DFT results

With DFT-r2SCAN, we obtain for MgSmSi (space group Pnma) (remark: 4f moments left out; the magnetic order is undecided) a max. atomic moment of 0.20 μB, a saturation magnetization of 0.10 T, an abs(P(EF)) of 8 % and an energy of the lowest non-ferromagnetic order relative to the ferromagnetic state of 3 meV per magnetic atom.

With DFT-r2SCAN, we obtain for ReSi15N32 (space group R-3) a max. atomic moment of 1.42 μB, a saturation magnetization of 0.00 T and an energy of the lowest non-ferromagnetic order relative to the ferromagnetic state of -3 meV per magnetic atom.

As measured, FeLuO3 (Pnma) has a saturation magnetisation of 0.0119 T (orthoferrite, weak net moment). As measured, FeLuO3 (P63cm) has an ordered moment of 2.84 μB (for Fe, at 6 K, by neutron diffraction, on a bulk sol-gel sample). Calculations on orthorhombic FeLuO3 with DFT-r2SCAN yield a max. atomic moment of 3.80 μB, a saturation magnetization of 0.00 T and an energy of the lowest non-ferromagnetic order relative to the ferromagnetic state of -272 meV per magnetic atom.

Calculations on VTi6CaN8 (space group Fm-3m) with DFT-r2SCAN yield a max. atomic moment of 1.10 μB, a saturation magnetization of 0.00 T, an abs(P(EF)) of 0.00 % and an energy of the lowest non-ferromagnetic order relative to the ferromagnetic state of -27 meV per magnetic atom.

Calculations on Co8Ca3NaKGe8 (space group I4mm) with r²SCAN+rVV10 (remark: the magnetic order is undecided) yield a max. atomic moment of 0.54 μB, a saturation magnetization of 0.00 T, an abs(P(EF)) of 0.00 % and an energy of the lowest non-ferromagnetic order relative to the ferromagnetic state of -1 meV per magnetic atom.

Calculations on Mo5FeY18O36 (space group P-3) with r²SCAN+U (remark: the magnetic order is undecided) yield a max. atomic moment of 4.08 μB, a saturation magnetization of 0.05 T and an energy of the lowest non-ferromagnetic order relative to the ferromagnetic state of -2 meV per magnetic atom.

With r²SCAN+rVV10, we obtain for Fe12Na12Te7SeO48 (space group R-3) a max. atomic moment of 3.66 μB, a saturation magnetization of 0.00 T and an energy of the lowest non-ferromagnetic order relative to the ferromagnetic state of -55 meV per magnetic atom.

When Cu2MnAl (Fm-3m) is measured, the ordered moment is 4 μB (Heusler, for Mn) and the saturation magnetisation is 0.912 T (0 K). Calculations on Cu2MnAl Heusler alloy (space group Fm-3m) with DFT-PBEsol yield a max. atomic moment of 3.24 μB, a saturation magnetization of 0.80 T, an abs(P(EF)) of 3 % and an energy of the lowest non-ferromagnetic order relative to the ferromagnetic state of 119 meV per magnetic atom.